Calculated properties

When NbAl₅ (Amm2) is calculated with SCAN, the mean atomic volume is 16.2 A^3/atom.
When ScYAuAg (F4̄3m) is calculated with r2SCAN, the mean atomic volume is 21.5 A^3/atom.
We ran PBEsol on calcite-type gallium orthoborate and found that its mean atomic volume is 8.6 A^3/atom. As measured, it has a volume of 8.53 Å³/atom (100 K, diffraction).
When ScSeCl (P6₃mc) is calculated with MACE-MPA-0+D3(BJ) (machine-learned potential), the mean atomic volume is 24.6 A^3/atom.
When GaBNSb (Pmc21) is calculated with HSE06, the mean atomic volume is 17.3 A^3/atom.
We ran r2SCAN on Cs2CaSe2 (Ibam) and found that its mean atomic volume is 42.3 A^3/atom.
We ran LDA on BaSrAg₂Zn₂ (P3̄m1) and found that its mean atomic volume is 25.0 A^3/atom.
We ran PET-MAD-S 1.6 (machine-learned potential) on Sc₄La₃BiO₁₂ (P1) (-2% biaxial strain in the (001) plane) and found that its mean atomic volume is 13.1 A^3/atom.
When K₃TeH (Pm3̄m) is calculated with r2SCAN, the mean atomic volume is 30.4 A^3/atom.
When W2IrCo (I4/mmm) is calculated with vdW-DF-cx, the mean atomic volume is 13.8 A^3/atom.
We ran PET-OMat-S (machine-learned potential) on BaSr₃Mg₂As₄ (Cm) (+1.5% uniaxial strain along [001]) and found that its mean atomic volume is 30.6 A^3/atom.
We ran vdW-DF3-opt2 on Ga₄PAsSb₂ (Pmm2) (+1.5% uniaxial strain along [010]) and found that its mean atomic volume is 25.5 A^3/atom.
We ran revTPSS on cadmium monoxide (CdO) (Fm3̄m) and found that its mean atomic volume is 13.2 A^3/atom. When it is measured, the volume is 12.95 Å³/atom (diffraction).
When Ti₄Si₃GeTe₄ (I4̄2m) is calculated with PBEsol, the mean atomic volume is 18.6 A^3/atom.
We ran PBEsol on L12 PtNi₃ and found that its mean atomic volume is 11.7 A^3/atom.
We ran PBEsol on TiGaSb (P4/nmm) and found that its mean atomic volume is 18.7 A^3/atom.
When Na₂CaGeCl₆ (R3) is calculated with PET-OMAD-S (machine-learned potential), the mean atomic volume is 25.4 A^3/atom.
When magnesium thioaluminate (MgAl₂S₄) (P4̄2m) is calculated with PBEsol+D3(BJ), the mean atomic volume is 20.8 A^3/atom. Measurements on MgAl2S4 (Pnma) find a volume of 19.10 Å³/atom (diffraction).
We ran PBEsol+D3(BJ) on LaGeAl3 (I4mm) and found that its mean atomic volume is 19.6 A^3/atom.
When HfV3Ga2N2 (P3m1) is calculated with PBEsol, the mean atomic volume is 12.3 A^3/atom.
When Zr₆AlO (R3̄) is calculated with mBEEF, the mean atomic volume is 19.6 A^3/atom.
When Ba₂MgS₃ (Immm) is calculated with MACE-MPA-0 (machine-learned potential), the mean atomic volume is 28.4 A^3/atom.
We ran HSE06 on In₄SbAs₃ (Pm3̄m) and found that its mean atomic volume is 24.2 A^3/atom.
When TiCu3In4 (P4/mmm) is calculated with MS-PBEl, the mean atomic volume is 17.3 A^3/atom.